When CoZn5 in R32 is calculated with HISS, the density of states within about 0.2 eV of the Fermi level is 0.218 states/eV per atom.

We ran HSE12s+SOC on Hf2TiTe6 in P-3m1 and found that its density of states within about 0.2 eV of the Fermi level is 0.218 states/eV per atom.

When ZnZr6Sn in P-6m2 is calculated with DFT-HSE06, the density of states within about 0.2 eV of the Fermi level is 0.503 states/eV per atom.

We ran r2SCAN+SOC on Ra2LaMoO6 in Fm-3m and found that its density of states within about 0.2 eV of the Fermi level is 0.422 states/eV per atom.

When B2 CoGa in Pm-3m (+6.75% shear strain between [001] and [110]) is calculated with optB88-vdW, the density of states within about 0.2 eV of the Fermi level is 0.774 states/eV per atom, the mean Fermi velocity is 2.479 10⁵ m/s, the energy relative to the unstrained cell is 16.63 meV/atom and the shear stress is 6.470 GPa.

When In2PtAg in P4/mmm is calculated with LAK, the density of states within about 0.2 eV of the Fermi level is 0.296 states/eV per atom.

When SrRuGa3 in I4mm is calculated with AM05, the density of states within about 0.2 eV of the Fermi level is 0.543 states/eV per atom.

When BaSc2O2 in I4/mmm is calculated with LAK, the density of states within about 0.2 eV of the Fermi level is 0.329 states/eV per atom.

When Au2In2BiSb in P-4m2 (+2% biaxial strain in the (001) plane) is calculated with SCAN+rVV10, the density of states within about 0.2 eV of the Fermi level is 0.315 states/eV per atom, the energy relative to the unstrained cell is 6.306 meV/atom and the mean in-plane stress, positive in tension is 1.930 GPa.

We ran DFT-PBEsol on Ga3AlN3Sb in Cm (+2.4% biaxial strain in the (001) plane, other dimensions held) and found that its density of states within about 0.2 eV of the Fermi level is 0.048 states/eV per atom, its energy relative to the unstrained cell is 14.44 meV/atom and its mean in-plane stress, positive in tension is 6.343 GPa.

We ran r2SCAN+SOC on LaNi2P2 in I4/mmm and found that its density of states within about 0.2 eV of the Fermi level is 0.391 states/eV per atom.

When Hf2Cu2Si2AsP in P4mm is calculated with DFT-PBEsol, the density of states within about 0.2 eV of the Fermi level is 0.169 states/eV per atom, the shear modulus (Hill average) is 89.40 GPa, the Young's modulus (Hill average) is 223.3 GPa, the elastic constant C11 is 278.4 GPa, the elastic constant C12 is 96.26 GPa and the elastic constant C13 is 98.11 GPa.

When eta-AuSn4 in Ccce (-0.8% biaxial strain in the (010) plane) is calculated with DFT-r2SCAN, the density of states within about 0.2 eV of the Fermi level is 0.400 states/eV per atom, the energy relative to the unstrained cell is 0.983 meV/atom and the mean in-plane stress, positive in tension is -0.825 GPa.

When Sr2CuS3 in Immm (on the lattice of Ba2CuS3) is calculated with HSE12, the density of states within about 0.2 eV of the Fermi level is 0.093 states/eV per atom.

When Hf2GeN in P63/mmc (+1.2% biaxial strain in the (0001) plane) is calculated with WC, the density of states within about 0.2 eV of the Fermi level is 0.380 states/eV per atom.

When Zr2VFe3 in R-3m (at 8 GPa) is calculated with optB88-vdW+SOC, the density of states within about 0.2 eV of the Fermi level is 1.148 states/eV per atom, the largest spin moment on one atom is 1.149 μB and the largest orbital moment on one atom, in size is 0.048 μB.

When YNiSb in P6_3/mmc is calculated with mBEEF (remark: doubtful: the k-mesh, or the interpolation on it, may be too coarse), the density of states within about 0.2 eV of the Fermi level is 0.427 states/eV per atom.

When Cu3Ti in Fm-3m is calculated with OFR2, the density of states within about 0.2 eV of the Fermi level is 0.726 states/eV per atom and the mean Fermi velocity is 3.399 10⁵ m/s.

We ran DFT-r2SCAN on Ti2NiPdGa2 in P-6m2 (at 12 GPa) and found that its density of states within about 0.2 eV of the Fermi level is 0.596 states/eV per atom.

We ran mBEEF on Ta2V3Ni in R-3m and found that its density of states within about 0.2 eV of the Fermi level is 1.100 states/eV per atom.

We ran rSCAN on Ba2CuZnGe2 in P-6m2 and found that its density of states within about 0.2 eV of the Fermi level is 0.475 states/eV per atom.

When W2N (ditungsten nitride) in Pmmn is calculated with DFT-HSE06, the density of states within about 0.2 eV of the Fermi level is 0.255 states/eV per atom.

We ran rSCAN on PtSi3C3Sn in Pm and found that its density of states within about 0.2 eV of the Fermi level is 0.177 states/eV per atom.

When ε-triiron nitride is calculated with rMS-RPBEl, the density of states within about 0.2 eV of the Fermi level is 0.632 states/eV per atom, the spin polarisation near the Fermi level is -45.75 % and the largest spin moment on one atom is 2.253 μB. When it is measured, the ordered moment is 2.2 μB (powder, for Fe, 4.2 K, time-of-flight neutron diffraction).

When AgInGa2 in Pmm2 (on the lattice of AgInSn2) is calculated with LAK (remark: doubtful), the density of states within about 0.2 eV of the Fermi level is 0.469 states/eV per atom and the mean Fermi velocity is 7.584 10⁵ m/s.

We ran r2SCAN+rVV10 on NbMo2Se2Te4 in P-6m2 and found that its density of states within about 0.2 eV of the Fermi level is 0.495 states/eV per atom.

We ran r2SCAN+SOC on MgPd2 in Fd-3m (remark: doubtful) and found that its density of states within about 0.2 eV of the Fermi level is 0.539 states/eV per atom.

When L12 VPd3 (+1.6% biaxial strain in the (111) plane) is calculated with DFT-HSE06 (remark: not the ground state), the density of states within about 0.2 eV of the Fermi level is 0.392 states/eV per atom, the spin polarisation near the Fermi level is 10.32 %, the largest spin moment on one atom is 1.914 μB and the mean in-plane stress, positive in tension is 5.406 GPa.

When Sc4AuIn3 in P4/mmm is calculated with DFT (LDA), the density of states within about 0.2 eV of the Fermi level is 0.971 states/eV per atom.

We ran MS-B86bl on TaPt in P4/nmm (+1.5% biaxial strain in the (100) plane) and found that its density of states within about 0.2 eV of the Fermi level is 0.446 states/eV per atom, its mean Fermi velocity is 5.808 10⁵ m/s, its energy relative to the unstrained cell is 5.602 meV/atom and its mean in-plane stress, positive in tension is 3.424 GPa.

When Ti3TaGa2C2 in P3m1 is calculated with DFT-r2SCAN, the density of states within about 0.2 eV of the Fermi level is 0.360 states/eV per atom.

When Ti5Mo4Al in P4/mmm is calculated with DFT-r2SCAN, the density of states within about 0.2 eV of the Fermi level is 1.290 states/eV per atom.